CuAu-ordered GaAlN2
functional: MACE-MPA-0 (machine-learned potential)
volume: 11 Å³ per atom

B2 MnHg
functional: PET-OMat-S (machine-learned potential)
remark: not the ground state
volume: 18 Å³ per atom
experimental value: volume 18.21 Å³/atom (diffraction)

K2As4S7 in C2/c
functional: GGA-PBEsol
volume: 24 Å³ per atom

Sc2GaAl3N6 in Cm, -1% uniaxial strain along [100]
functional: GGA-PBEsol
volume: 9 Å³ per atom